First-principles data

MACE-MPA-0+D3(BJ) (machine-learned potential) gives Ba2BiNbO6 (I4/m) a formation enthalpy of -2.66 eV atom⁻¹. OFR2 predicts that FeSbSe (P21/c) (biaxially strained by +1.2% in the (001) plane) has a theoretical energy gap of 0.63 eV. r²SCAN gives Ba4Pt2AuZn (P-6m2) (biaxially strained by +2.4% in the (11-20) plane) a density of states within about 0.2 eV of the Fermi energy of 0.691 states/eV per atom, a ΔE vs. the undeformed cell of 3.045 meV atom⁻¹ and an average in-plane stress (tensile positive) of 0.547 GPa. GGA-PBEsol gives MnCrB8 (P2/m) a mean atomic volume of 7.2 Å³ per atom. MACE-MPA-0 (machine-learned potential) predicts that Sc3Ta2N5O2 (I4/mmm) has a mean atomic volume of 12.7 Å³ per atom. r²SCAN gives Cu2SnTe3 (Imm2) a maximum distance from Cu to its first-shell neighbors of 2.587 angstrom. r²SCAN+D3(BJ)-ATM gives Zr5Al2C3 (R-3m) a density of states within about 0.2 eV of the Fermi energy of 0.277 states/eV per atom. DFT-LDA predicts that ordered Sn0.5Ge2.5Pb (Pmm2) (-2.25% uniaxial deformation along [001]) has a density of states within about 0.2 eV of the Fermi energy of 0.147 states/eV per atom. As measured, unstrained CuAlS2 (I-42d) has a band gap of 3.5 eV (optical absorption and thermoreflectance). r²SCAN predicts that chalcopyrite copper aluminum disulfide (sheared by +2.25% between the [100] and [001] axes) has a theoretical energy gap of 2.29 eV. r²SCAN gives KGdSSe (R3m) a C33 of 67.00 GPa, a C44 of 26.45 GPa, a highest spin magnetic moment among all atomic sites of 6.770 Bohr magnetons, a Poisson's ratio ν_H in the Hill approximation of 0.225, a longitudinal wave speed c_L in a polycrystal of 4.112 km/s and a speed of sound (shear waves, polycrystal) of 2.449 km/s. HSE gives Ta5Mo (Cmmm) a density of states within about 0.2 eV of the Fermi energy of 0.822 states/eV per atom. SOGGA gives Pt5Cu2Al7 (Cmmm) (biaxially strained by -2.4% in the (001) plane) a theoretical energy gap of 0.00 eV. rVV10 gives C6H14N8NiO2 (P21/c) (pressurized to 8 GPa) (remark: doubtful) a hole eff. mass (directional harmonic avg.) of 3.983 m_0. BEEF-vdW gives HfSb (Fm-3m) a density of states within about 0.2 eV of the Fermi energy of 0.607 states/eV per atom and an avg. Fermi velocity v_F of 6.680 10⁵ m/s. GGA-PBEsol gives ScIn2Al2Sb5 (R3m) (remark: doubtful: the gap is so narrow that the bands may be inverted) a hole eff. mass (directional harmonic avg.) of 0.136 m_0. HSE predicts that Ge6SSe3Te2 (P3m1) (biaxially strained by +2% in the (0001) plane) has a mean atomic volume of 24.5 Å³ per atom.